cubic CaTiO3 (Pm-3m); optB88-vdW; average volume per atom: 11.6 A^3/atom [experiment: CaTiO3 (Pnma): volume = 11.18 Å³/atom (298 K, diffraction)]
PbNaLi2 (Fm-3m, no. 225); r²SCAN; average volume per atom: 21.2 A^3/atom
PdCo4Fe (Cm, no. 8); EAM (force field); average volume per atom: 11.9 A^3/atom
beta-AlGaO3; PBEsol; average volume per atom: 9.9 A^3/atom
Pb2KCsBr6 (Amm2, no. 38); PET-MAD-S 1.6 (machine-learned potential); average volume per atom: 39.7 A^3/atom
AlN (aluminum nitride) (Fm-3m, no. 225); PBE; average volume per atom: 8.4 A^3/atom [experiment: AlN (P63mc): volume = 10.43 Å³/atom (diffraction)]
S (sulfur) (P3121, no. 152); LDA; average volume per atom: 20.8 A^3/atom [experiment: S (Fddd): volume = 25.76 Å³/atom (298 K, diffraction)]
RuIr (R-3m); PBE; average volume per atom: 14.1 A^3/atom
Ge2Bi2SeSTe3 (Cm); LDA; average volume per atom: 28.6 A^3/atom
Al2In2S5O (C2, no. 5); PBEsol; average volume per atom: 17.7 A^3/atom
Pd6Ge2Si (P-62m, no. 189); PBE; average volume per atom: 15.1 A^3/atom
GaAlIn6P8 (P1, no. 1); PET-MAD-S 1.6 (machine-learned potential); average volume per atom: 24.3 A^3/atom
Ga3NO3 (P63/m, no. 176); SevenNet-0 (machine-learned potential); average volume per atom: 13.5 A^3/atom
NaCl-type tin antimonide; MACE-MPA-0 (machine-learned potential); average volume per atom: 29.3 A^3/atom [experiment: volume = 28.79 Å³/atom (diffraction)]
Ru (ruthenium) (Cmcm, no. 63); PBE; average volume per atom: 13.8 A^3/atom [experiment: Ru (P63/mmc): volume = 13.57 Å³/atom (diffraction)]
Pb5S4Se (R-3m, no. 166); PBEsol; average volume per atom: 26.2 A^3/atom
Cd2SrSb2 (P-3m1, no. 164); PBE; average volume per atom: 31.4 A^3/atom [experiment: volume = 30.04 Å³/atom (diffraction)]
Sn2AgCo (Pmn21, no. 31); PBEsol; average volume per atom: 18.4 A^3/atom
ZrGe2Si3O12 (P1); r²SCAN; average volume per atom: 14.0 A^3/atom
In2Al3P5 (Imm2); GFN1-xTB (tight binding); average volume per atom: 23.3 A^3/atom
GaAl3Te2Se2 (C2, no. 5); AM05; average volume per atom: 25.0 A^3/atom
HfTiSiGe (Pmmm); PBE; average volume per atom: 16.9 A^3/atom
AlWTi (Fmm2, no. 42); PBEsol; average volume per atom: 15.6 A^3/atom
Ni (Fm-3m); PBE; average volume per atom: 10.9 A^3/atom [experiment: volume = 10.94 Å³/atom (293 K, diffraction)]